First-principles data

HSE06 hybrid DFT run on Li2HfO3 (Cmmm) finished: volume per atom = 10.6 Å³ per atom
rev-vdW-DF2 run on TiSnPtSe6 (P3m1), +1.2% biaxial strain in the (0001) plane finished: volume per atom = 23.9 Å³ per atom
DFT (PBEsol) run on ScAlN2 (P-4m2), +1% biaxial strain in the (001) plane finished: volume per atom = 12.4 Å³ per atom
HSEsol+SOC run on Ba₃SrCaO₅ (Cm) finished: volume per atom = 18.3 Å³ per atom
PET-MAD-S 1.6 (machine-learned potential) run on V2Ta (P-3m1) finished: volume per atom = 15.2 Å³ per atom [measured: V2Ta (Fd-3m): volume = 15.29 Å³/atom (diffraction)]
r2SCAN meta-GGA run on LiTlI₂ (Cmcm) finished: volume per atom = 37.2 Å³ per atom
HSE06 hybrid DFT run on Al₂O₃ (Pnnm) finished: volume per atom = 13.4 Å³ per atom [measured: Al2O3 (R-3c): volume = 8.48 Å³/atom (diffraction)]
SevenNet-l3i5 (machine-learned potential) run on PtNiSi₂ (P4mm) (remark: doubtful: it relaxed to a cell whose proportions differ from the given one's by over 8%) finished: volume per atom = 13.0 Å³ per atom
PET-MAD-S 1.6 (machine-learned potential) run on MgCuZn₂ (P6₃/mmc) finished: volume per atom = 15.3 Å³ per atom
vdW-DF2 run on HfVSnS₆ (R3) finished: volume per atom = 24.0 Å³ per atom
r2SCAN meta-GGA run on Ti₆RhNi (Pm-3) finished: volume per atom = 15.2 Å³ per atom
rigid-ion Morse (force field) run on rhombohedral Ca₃SiO₅, (10-10)-plane biaxial strain: -2.4% finished: volume per atom = 13.6 Å³ per atom [measured: unstrained Ca3SiO5 (R3m): volume = 13.10 Å³/atom (diffraction)]
DFT (PBEsol) run on YCuOTe (P4/nmm) finished: volume per atom = 18.0 Å³ per atom
PET-OMat-S (machine-learned potential) run on LaMnFeSn₂ (I-4m2) (remark: not the ground state) finished: volume per atom = 22.4 Å³ per atom
HSE06 hybrid DFT run on ZrTiPt₂Si₂ (P-4m2) finished: volume per atom = 17.7 Å³ per atom
r2SCAN meta-GGA run on In₂SnSTe₂ (P3m1) finished: volume per atom = 28.7 Å³ per atom